{"compound": "beta-tin Si", "method": "GFN1-xTB (tight binding)", "mean atomic volume [Å³ per atom]": 16.8, "measured": "Si (Fd-3m): volume 20.02 Å³/atom (diffraction)"}